Crystal; Symmetry; System; Method; Result; experiment
CdAlBr4; P-3; window: 120 400; DFT-LDA; "position of the strongest Raman peak between 120 and 400 cm⁻¹ 204 cm-1; scattering efficiency S of the strongest band at Raman shifts from 120 to 400 cm⁻¹ 243.4 10⁻⁹ per cm and steradian; total Raman efficiency S_tot in the 120–400 cm⁻¹ window without LO lines 343.7 10⁻⁹ per cm and steradian; Raman area ratio A_peak/A_total (strongest peak within 120–400 cm⁻¹ over full spectrum) 13 %; highest Γ-point phonon frequency without LO–TO splitting 441 cm-1"; -
CsPoF5; P4mm; window: 120 400; DFT (PBEsol); "position of the strongest Raman peak between 120 and 400 cm⁻¹ 335 cm-1; scattering efficiency S of the strongest band at Raman shifts from 120 to 400 cm⁻¹ 403.0 10⁻⁹ per cm and steradian; total Raman efficiency S_tot in the 120–400 cm⁻¹ window without LO lines 525.8 10⁻⁹ per cm and steradian; area fraction of the most intense Raman band in the 120–400 cm⁻¹ range among all bands above 50 cm⁻¹ (excluding longitudinal modes) 55 %; highest Γ-point phonon frequency without LO–TO splitting 516 cm-1"; -
HgInCl4; P-1; window: 120 400; r2SCAN+rVV10; "position of the strongest Raman peak between 120 and 400 cm⁻¹ 161 cm-1; scattering efficiency S of the strongest band at Raman shifts from 120 to 400 cm⁻¹ 294.4 10⁻⁹ per cm and steradian; total Raman efficiency S_tot in the 120–400 cm⁻¹ window without LO lines 1075.2 10⁻⁹ per cm and steradian; area fraction of the most intense Raman band in the 120–400 cm⁻¹ range among all bands above 50 cm⁻¹ (excluding longitudinal modes) 21 %; highest Γ-point phonon frequency without LO–TO splitting 311 cm-1"; -
LaTi2O5F; Cm; window: 120 400; DFT (PBEsol); "position of the strongest Raman peak between 120 and 400 cm⁻¹ 124 cm-1; scattering efficiency S of the strongest band at Raman shifts from 120 to 400 cm⁻¹ 2791.4 10⁻⁹ per cm and steradian; total Raman efficiency S_tot in the 120–400 cm⁻¹ window without LO lines 3763.5 10⁻⁹ per cm and steradian; Raman area ratio A_peak/A_total (strongest peak within 120–400 cm⁻¹ over full spectrum) 57 %; highest Γ-point phonon frequency without LO–TO splitting 737 cm-1"; -
Tl3PbCl5; P212121; window: 120 400; r2SCAN+rVV10; "position of the strongest Raman peak between 120 and 400 cm⁻¹ 203 cm-1; scattering efficiency S of the strongest band at Raman shifts from 120 to 400 cm⁻¹ 173.9 10⁻⁹ per cm and steradian; total Raman efficiency S_tot in the 120–400 cm⁻¹ window without LO lines 327.4 10⁻⁹ per cm and steradian; Raman area ratio A_peak/A_total (strongest peak within 120–400 cm⁻¹ over full spectrum) 17 %; highest Γ-point phonon frequency without LO–TO splitting 205 cm-1"; -
BaCN2; R-3m; window: 120 400; DFT (PBEsol); "position of the strongest Raman peak between 120 and 400 cm⁻¹ 212 cm-1; scattering efficiency S of the strongest band at Raman shifts from 120 to 400 cm⁻¹ 990.7 10⁻⁹ per cm and steradian; total Raman efficiency S_tot in the 120–400 cm⁻¹ window without LO lines 990.7 10⁻⁹ per cm and steradian; Raman area ratio A_peak/A_total (strongest peak within 120–400 cm⁻¹ over full spectrum) 87 %; highest Γ-point phonon frequency without LO–TO splitting 1986 cm-1"; BaCN2 (tetragonal, I4/mcm): highest zone-centre phonon 1960 cm⁻¹ (powder, FT-IR)
GeClF; P21/c; window: 120 400; r2SCAN+D4; "position of the strongest Raman peak between 120 and 400 cm⁻¹ 301 cm-1; scattering efficiency S of the strongest band at Raman shifts from 120 to 400 cm⁻¹ 495.2 10⁻⁹ per cm and steradian; total Raman efficiency S_tot in the 120–400 cm⁻¹ window without LO lines 876.8 10⁻⁹ per cm and steradian; area fraction of the most intense Raman band in the 120–400 cm⁻¹ range among all bands above 50 cm⁻¹ (excluding longitudinal modes) 36 %; highest Γ-point phonon frequency without LO–TO splitting 447 cm-1"; -
AlI3; P21/c; window: 120 400; r2SCAN+rVV10; "position of the strongest Raman peak between 120 and 400 cm⁻¹ 146 cm-1; scattering efficiency S of the strongest band at Raman shifts from 120 to 400 cm⁻¹ 728.9 10⁻⁹ per cm and steradian; total Raman efficiency S_tot in the 120–400 cm⁻¹ window without LO lines 783.6 10⁻⁹ per cm and steradian; Raman area ratio A_peak/A_total (strongest peak within 120–400 cm⁻¹ over full spectrum) 35 %; highest Γ-point phonon frequency without LO–TO splitting 408 cm-1"; -
SrAl2S4; I422; window: 120 400; r2SCAN meta-GGA; "position of the strongest Raman peak between 120 and 400 cm⁻¹ 372 cm-1; scattering efficiency S of the strongest band at Raman shifts from 120 to 400 cm⁻¹ 481.1 10⁻⁹ per cm and steradian; total Raman efficiency S_tot in the 120–400 cm⁻¹ window without LO lines 770.2 10⁻⁹ per cm and steradian; area fraction of the most intense Raman band in the 120–400 cm⁻¹ range among all bands above 50 cm⁻¹ (excluding longitudinal modes) 59 %; highest Γ-point phonon frequency without LO–TO splitting 518 cm-1"; -
NaGaS2; I-42d; window: 120 400; DFT (PBEsol); "position of the strongest Raman peak between 120 and 400 cm⁻¹ 263 cm-1; scattering efficiency S of the strongest band at Raman shifts from 120 to 400 cm⁻¹ 353.7 10⁻⁹ per cm and steradian; total Raman efficiency S_tot in the 120–400 cm⁻¹ window without LO lines 541.8 10⁻⁹ per cm and steradian; Raman area ratio A_peak/A_total (strongest peak within 120–400 cm⁻¹ over full spectrum) 62 %; highest Γ-point phonon frequency without LO–TO splitting 371 cm-1"; -
Cs2ZnCl4; Pnma; window: 120 400; r2SCAN meta-GGA; "position of the strongest Raman peak between 120 and 400 cm⁻¹ 298 cm-1; scattering efficiency S of the strongest band at Raman shifts from 120 to 400 cm⁻¹ 24.4 10⁻⁹ per cm and steradian; total Raman efficiency S_tot in the 120–400 cm⁻¹ window without LO lines 83.3 10⁻⁹ per cm and steradian; Raman area ratio A_peak/A_total (strongest peak within 120–400 cm⁻¹ over full spectrum) 16 %; highest Γ-point phonon frequency without LO–TO splitting 303 cm-1"; -
NaYTiO4; P-421m; window: 120 400; r2SCAN meta-GGA; "position of the strongest Raman peak between 120 and 400 cm⁻¹ 312 cm-1; scattering efficiency S of the strongest band at Raman shifts from 120 to 400 cm⁻¹ 172.5 10⁻⁹ per cm and steradian; total Raman efficiency S_tot in the 120–400 cm⁻¹ window without LO lines 547.8 10⁻⁹ per cm and steradian; Raman area ratio A_peak/A_total (strongest peak within 120–400 cm⁻¹ over full spectrum) 18 %; highest Γ-point phonon frequency without LO–TO splitting 910 cm-1"; -
Rb2HfI6; I4/m; window: 120 400; r2SCAN+rVV10; "position of the strongest Raman peak between 120 and 400 cm⁻¹ 148 cm-1; scattering efficiency S of the strongest band at Raman shifts from 120 to 400 cm⁻¹ 602.1 10⁻⁹ per cm and steradian; total Raman efficiency S_tot in the 120–400 cm⁻¹ window without LO lines 602.1 10⁻⁹ per cm and steradian; area fraction of the most intense Raman band in the 120–400 cm⁻¹ range among all bands above 50 cm⁻¹ (excluding longitudinal modes) 33 %; highest Γ-point phonon frequency without LO–TO splitting 154 cm-1"; -
GaSbCl6; P21/c; window: 120 400; r2SCAN+rVV10; "position of the strongest Raman peak between 120 and 400 cm⁻¹ 355 cm-1; scattering efficiency S of the strongest band at Raman shifts from 120 to 400 cm⁻¹ 255.5 10⁻⁹ per cm and steradian; total Raman efficiency S_tot in the 120–400 cm⁻¹ window without LO lines 995.2 10⁻⁹ per cm and steradian; Raman area ratio A_peak/A_total (strongest peak within 120–400 cm⁻¹ over full spectrum) 18 %; highest Γ-point phonon frequency without LO–TO splitting 405 cm-1"; -
Hg2S2O7; C2/c; window: 120 400; r2SCAN+rVV10; "position of the strongest Raman peak between 120 and 400 cm⁻¹ 188 cm-1; scattering efficiency S of the strongest band at Raman shifts from 120 to 400 cm⁻¹ 136.3 10⁻⁹ per cm and steradian; total Raman efficiency S_tot in the 120–400 cm⁻¹ window without LO lines 224.3 10⁻⁹ per cm and steradian; Raman area ratio A_peak/A_total (strongest peak within 120–400 cm⁻¹ over full spectrum) 17 %; highest Γ-point phonon frequency without LO–TO splitting 1294 cm-1"; -
Rb7PaTa6O21; R3; window: 120 400; r2SCAN meta-GGA; "position of the strongest Raman peak between 120 and 400 cm⁻¹ 227 cm-1; scattering efficiency S of the strongest band at Raman shifts from 120 to 400 cm⁻¹ 647.3 10⁻⁹ per cm and steradian; total Raman efficiency S_tot in the 120–400 cm⁻¹ window without LO lines 2666.0 10⁻⁹ per cm and steradian; Raman area ratio A_peak/A_total (strongest peak within 120–400 cm⁻¹ over full spectrum) 14 %; highest Γ-point phonon frequency without LO–TO splitting 839 cm-1"; -